L10 NiFe (P4/mmm), +3% biaxial strain in the (110) plane, other dimensions held by DFT (PBE) -> magnetic moment per atom 1.63 μ_B/atom [experimental value: unstrained Fe0.5Ni0.5 (alloy, Fm-3m): saturation moment per atom = 1.56 μB (single crystal, 300 K, disordered, volume magnetization)]
rock-salt InN (Fm-3m) by DFT (PBEsol) -> calculated density 8.564 g/cm³, mean nearest-neighbour distance 2.320 Å, cell parameter a 4.640 Å, mean In-site bond distance (CN = 6) 2.320 Å [experimental value: InN (wurtzite, P63mc): density = 6.78 g/cm³]
ordered Al0.25Ga0.75P (P-43m) by DFT (PBE) (remark: without LO-TO splitting) -> ω_max(Γ) 420 cm⁻¹
YAsSe2Te2 (P-6m2), in the unit cell of YTaSe2Te2 by DFT (LDA) -> density of electronic states g(E) within roughly 0.2 eV on either side of the Fermi level 0.834 states/eV per atom
ordered W0.5Mo0.5S3 (P4/mmm), 4 GPa by DFT (LDA) (remark: doubtful) -> density of electronic states g(E) within roughly 0.2 eV on either side of the Fermi level 0.613 states/eV per atom
Ba6ZrSnO2 (P4/mmm), +1% uniaxial strain along [001] by DFT (LDA) -> V/N 31.0 Å^3/atom
iron thiogallate (FeGa2S4) (P-42m) by DFT (PBEsol) (remark: not the ground state) -> magnetic moment per atom 0.57 μ_B/atom
SrTi2ZrO6 (P4/mmm), at 4 GPa by MACE-MPA-0 (machine-learned potential) -> V/N 11.6 Å^3/atom
NiY2Si3 (P-6m2) by PET-OMat-S (machine-learned potential) -> single-crystal elastic constant C44 61.00 GPa, Poisson's ratio (Voigt–Reuss–Hill average) 0.295, speed of sound (longitudinal, polycrystalline) 5.647 km/s, transverse sound velocity vt of the polycrystalline aggregate 3.043 km/s, elastic Debye temperature θD 382.4 K
MoW2S6 (P3m1), -1.5% biaxial strain parallel to (0001) by r2SCAN+D3(BJ) -> E_strain 7.897 meV atom⁻¹, mean in-plane normal stress in the tension-positive convention -4.809 GPa
InAuTe2 (P3m1) by DFT (PBEsol) -> calculated density 7.167 g/cm³, mean nearest-neighbour distance 2.749 Å, cell parameter a 4.542 Å, unit-cell parameter c 7.353 Å, mean Te-site bond distance (CN = 4) 2.794 Å
GeSi5C6 (P31m), +1% biaxial strain in (10-10), no Poisson relaxation by DFT (PBE) -> calculated energy band gap 2.34 eV
CrCoAs (P4/nmm), +3% biaxial strain in the (001) plane by DFT (LDA) -> out-of-plane strain normal to (001) -1.888 %
Nb2LaKO6 (P4/mmm) by MACE-MPA-0 (machine-learned potential) -> single-crystal elastic constant C44 46.55 GPa
Pd3CoFe3 (Imm2), in the unit cell of Fe3CoNi3 by DFT (LDA) -> magnetic moment per atom 1.17 μ_B/atom
Ba2NaReO6 (Fm-3m) by SevenNet-0 (machine-learned potential) -> V/N 14.9 Å^3/atom [experimental value: volume = 14.18 Å³/atom (diffraction)]